crystal; space group; system; method; remark; result; measured
WN2; P63/mmc; +2.4% uniaxial strain along [0001]; PBEsol; -; "lowest optical phonon at the zone centre (negative if imaginary) 124.0 cm⁻¹; mean electronic relative permittivity 14.07; long-wavelength refractive index (mean over directions) 3.751"; -
Ba2TiMoS6; #164; -; PBEsol; doubtful; "spin polarisation near the Fermi level 22.47 %; largest spin moment on one atom 0.265 μB"; -
CdZnS2; P63mc; -2% biaxial strain in the (10-10) plane; Stillinger-Weber (force field); -; volume 21.6 Å³ per atom; -
CdTiO2S; #123; in the unit cell of PbTiO2S; LDA; -; density of states within about 0.2 eV of the Fermi level 0.148 states/eV per atom; -
magnesium titanate; #12; +3% (001) biaxial strain; HSE06; -; calculated band gap 4.52 eV; unstrained MgTiO3 (R-3): band gap = 3.7 eV (298 K)
rocksalt silver fluoride; #225; -; PBE; doubtful; density of states within about 0.2 eV of the Fermi level 0.138 states/eV per atom; -
AlTaO4; Cmc21; at 10 GPa; PBEsol; -; volume 11.1 Å³ per atom; AlTaO4 (C2/m) at ambient pressure: volume = 11.73 Å³/atom (diffraction)
Bi4Se3Te3; #6; +0.5% (001) biaxial strain; HSE06; doubtful: the k-points may have missed a band edge, or a crossing of bands; calculated band gap 1.09 eV; -
SnPbS2; #31; -; HSE06; -; calculated smallest direct gap 1.579 eV; -
PbMgSe2; #187; in the unit cell of PbCdSe2; PBE+D3(BJ); doubtful; density of states within about 0.2 eV of the Fermi level 0.241 states/eV per atom; -
BiTiO3; Pm-3m; at 4 GPa; PBE+rVV10L+U; -; density of states within about 0.2 eV of the Fermi level 0.448 states/eV per atom; -
GeZnO2; #99; -; rev-vdW-DF2; doubtful; hole mass (harmonic mean over directions) 0.882 m_e; -
cubic perovskite barium stannate; -; relaxed from Pmmm; TASK; -; calculated band gap 2.33 eV; band gap = 2.99 eV (cubic perovskite, single crystal, 297 K, indirect, optical transmission)
ScNbP2I2; Pm; -; PBE+D3(BJ); -; lowest optical phonon at the zone centre (negative if imaginary) 75.95 cm⁻¹; -
Ta2O5; Cmmm; -; PBEsol; doubtful: it includes the strain energy of another functional's geometry; energy relative to the I4/mmm structure -149.7 meV/atom; -
AlB5N6; #189; [1-100] axis strained by +3%, remaining dimensions unchanged; r2SCAN; doubtful; mean electron effective mass 0.75 electron masses; -